Computed values

AuCsF4Rb2 (Imm2, no. 44) by r2SCAN+D3(BJ) -> ΔHf -2.3 eV per atom
AuBrS2 (C2221, no. 20) by RPA@r2SCAN -> ΔHf -0.1 eV per atom
Bi2LuNaO6 (R3, no. 146) by WC -> ΔHf -1.8 eV per atom
GeN2Sn (P63/mmc, no. 194) by DFT (LDA) (remark: doubtful: it includes the strain energy of another functional's geometry) -> ΔHf 0.2 eV per atom
AgCdPt3 (P2/m, no. 10) by vdW-DF3-opt2 -> ΔHf -0.1 eV per atom
AlGaNiPd (P4mm, no. 99) by hybrid DFT (HSE06) -> ΔHf -0.7 eV per atom
NaLaTi2O6 (R3) by SevenNet-l3i5 (machine-learned potential) -> ΔHf -3.0 eV per atom
Al2As3In2N (Amm2, no. 38) by DFT (LDA) -> ΔHf -0.3 eV per atom
PtSe3TeZr (P3m1, no. 156) by DFT (r2SCAN) (remark: doubtful: it includes the strain energy of another functional's geometry) -> ΔHf -1.0 eV per atom
Ta4C2SiGe (P-6m2) by DFT (PBEsol) -> ΔHf -0.6 eV per atom
Ni6SbTa (Cmmm, no. 65) by DFT (LDA) (remark: doubtful: it includes the strain energy of another functional's geometry) -> ΔHf -0.3 eV per atom
HgNa2Se4Sn (I-4, no. 82) by DFT (r2SCAN) -> ΔHf -0.8 eV per atom
AgAlSSnTe3 (P1, no. 1) by DFT (r2SCAN) -> ΔHf -0.4 eV per atom
B4Mo2Ti (Immm, no. 71) by DFT (LDA) -> ΔHf -0.8 eV per atom
tungsten trisulfide (WS3) (P6/mmm, no. 191) by DFT (LDA) -> ΔHf -0.3 eV per atom
AsGaSSi (P3m1, no. 156) by rev-vdW-DF2 -> ΔHf -0.4 eV per atom
Au3Pd (Pmm2, no. 25) by PET-MAD-S 1.6 (machine-learned potential) -> ΔHf 0.0 eV per atom; vs experiment: Au3Pd (alloy, Fm-3m): formation enthalpy = -32 kJ/mol, or -0.082 eV/atom (298 K, direct reaction calorimetry)
Au10MoW (C2/m, no. 12) by DFT (PBEsol) -> ΔHf 0.3 eV per atom
InScY (P4/nmm, no. 129) by PET-OMAD-S (machine-learned potential) -> ΔHf -0.4 eV per atom
PdPtTa2 (Cmmm, no. 65) by LAK -> ΔHf -0.4 eV per atom
GePtRuSi (Pmc21, no. 26) by DFT (r2SCAN) -> ΔHf -0.5 eV per atom
CuHg2GaTeS3 (Cm) by DFT (PBEsol) -> ΔHf -0.3 eV per atom
Al2CaPt3 (P6/mmm, no. 191) by MACE-MPA-0 (machine-learned potential) -> ΔHf -1.0 eV per atom
Cl2NbS2 (C2/m, no. 12) by r2SCAN+D3(BJ) -> ΔHf -1.3 eV per atom